DFT results

compound  symmetry  theory  theoretical Eg [eV]  measured
ordered Cd0.75Zn0.25O  #160  PBE0+SOC  1.78  Cd0.75Zn0.25O (alloy, Fm-3m): optical gap 2.8 eV
In2SnSe4  #12  HSE06  0.28  -